First-principles data

Cd6Si2N [Fm-3m] was studied in r²SCAN-L, where its computed bandgap equals 0.00 eV. K2GeH6 [Fm-3m] was studied in r²SCAN0, where its computed bandgap equals 2.89 eV. MoSnS₄ [#82] (on the lattice of HfSnS4) was studied in PBEsol+DMFT, where its computed bandgap equals 0.34 eV. Within PBEsol, ZrRuCuZn [#47] is found to have a computed bandgap of 0.00 eV. cristobalite-type PNO [#24] (-1% biaxial strain in the (010) plane) was studied in SCAN, where its computed bandgap equals 5.72 eV. Within TASK, TaCo2Al [Fm-3m] (-2.25% biaxial strain in the (001) plane, other dimensions held) is found to have a computed bandgap of 0.00 eV. Within HSE06, Pb₃S₂Se [#139] (at 2 GPa) is found to have a computed bandgap of 0.68 eV. Within LDA, AgAl₄Si [#141] is found to have a computed bandgap of 0.00 eV. Cs₂K₂OIBr [#107] was studied in r²SCAN+D3(BJ)-ATM, where its computed bandgap equals 1.87 eV. CaZrB₄ [#191] was studied in HSEsol+SOC, where its computed bandgap equals 0.00 eV. FeC₄O₄ [#72] (on the lattice of RuC4O4) was studied in PBEsol, where its computed bandgap equals 1.77 eV. PtS₂ [#166] (-1.2% biaxial strain in the (0001) plane) was studied in GW (G0W0 from PBE), where its computed bandgap equals 1.25 eV. When unstrained PtS2 (P-3m1) is measured, the band gap is 0.95 eV. Au₂InGaS₄ [#82] (on the lattice of Ag2InGaS4) was studied in PBEsol, where its computed bandgap equals 0.00 eV. Within HSE06, BaNiSn₃ [#107] (+2% biaxial strain in the (001) plane, other dimensions held) is found to have a computed bandgap of 0.00 eV. Within HSE06, MgPb₄Te₂S₂Se [#12] is found to have a computed bandgap of 0.97 eV. GaAl₂N₃ [#164] was studied in HSE06, where its computed bandgap equals 4.32 eV. As measured, GaAl2N3 (alloy, P63mc) has a band gap of 4.87 eV (film, optical transmittance and reflectance). Within r2SCAN, CuO [#88] is found to have a computed bandgap of 0.00 eV. AuPS₂ [#8] (+2.4% uniaxial strain along [001]) was studied in HSE06+D3, where its computed bandgap equals 0.94 eV. Mg₂YSi₂ [#123] (+1.6% biaxial strain in the (001) plane, other dimensions held) was studied in HSE06, where its computed bandgap equals 0.00 eV. CaScNi2Al4 [Amm2] (on the lattice of YScNi2Al4) was studied in HSE06, where its computed bandgap equals 0.00 eV. Within HSE06, YPt₂Zn [#139] is found to have a computed bandgap of 0.00 eV. Within PBEsol, RbNaPtH₂ [#160] is found to have a computed bandgap of 1.85 eV. Within CAM-B3LYP, Sn₄TiS₄Se₆ [#156] (at 2 GPa) is found to have a computed bandgap of 3.32 eV. Within HSE06, MgHgTe2 [Amm2] is found to have a computed bandgap of 1.23 eV.